Simulation summary

La4RuIr in Cmmm, orthorhombic
functional: mBEEF
DOS within ~0.2 eV of EF: 0.640 states/eV per atom

SnNBr in P4/nmm, tetragonal
functional: DFT-r2SCAN
remark: doubtful
DOS within ~0.2 eV of EF: 0.309 states/eV per atom

NbNi4Ga in C2/m, monoclinic, (010)-plane biaxial strain: -2%
functional: DFT-r2SCAN
DOS within ~0.2 eV of EF: 0.562 states/eV per atom
E_strain: 5.549 meV per atom
average in-plane normal stress (+ tensile, − compressive): -3.915 GPa

ZrV4W in F-43m, cubic, under 9 GPa pressure
functional: optB88-vdW
DOS within ~0.2 eV of EF: 1.367 states/eV per atom

Ge2Si5C in Cmm2, orthorhombic
functional: DFT-PBEsol
DOS within ~0.2 eV of EF: 0.066 states/eV per atom

Sc4AgAl3 in I4/mmm, tetragonal
functional: r2SCAN-L
DOS within ~0.2 eV of EF: 0.643 states/eV per atom

tetragonal Mn3Ga, +1% uniaxial strain parallel to [001]
functional: DFT-PBEsol
DOS within ~0.2 eV of EF: 0.858 states/eV per atom
average vF: 2.814 10⁵ m/s
near-EF spin polarization: -49.02 %
largest local magnetic moment (spin contribution): 2.556 μB
E_strain: 0.327 meV per atom
uniaxial normal stress (compression negative): 1.122 GPa
observed: unstrained Mn3Ga (I4/mmm): ordered moment = 2 μB (powder, for Mn, neutron diffraction)

LaY2Ga in Pmm2, orthorhombic
functional: DFT-r2SCAN
remark: doubtful: it relaxed to a cell whose proportions differ from the given one's by over 8%
DOS within ~0.2 eV of EF: 1.250 states/eV per atom
average vF: 2.594 10⁵ m/s
Hill shear modulus: 12.28 GPa
polycrystalline Young's modulus (Hill): 33.62 GPa
ħω_p (directional average): 3.369 eV
direction-averaged resistivity scaling figure of merit (ρ0λ): 14.37 10⁻¹⁶ Ω m²

MgScPt in I4mm, tetragonal, constrained to the MgScNi lattice
functional: r2SCAN+rVV10
DOS within ~0.2 eV of EF: 0.544 states/eV per atom
average vF: 5.329 10⁵ m/s
ħω_p (directional average): 5.408 eV
unscreened plasma energy in the basal plane: 5.226 eV
unscreened plasma frequency along c: 5.754 eV
direction-averaged resistivity scaling figure of merit (ρ0λ): 10.88 10⁻¹⁶ Ω m²

Sr2Au3Ge in R-3m, rhombohedral, (0001)-plane biaxial strain: -1.5%
functional: SCAN
DOS within ~0.2 eV of EF: 0.397 states/eV per atom

MgVGe in P4/nmm, tetragonal, under 2 GPa pressure
functional: r2SCAN+SOC
DOS within ~0.2 eV of EF: 0.515 states/eV per atom

Ag2Sb in C2/c, monoclinic
functional: DFT (LDA)
DOS within ~0.2 eV of EF: 0.446 states/eV per atom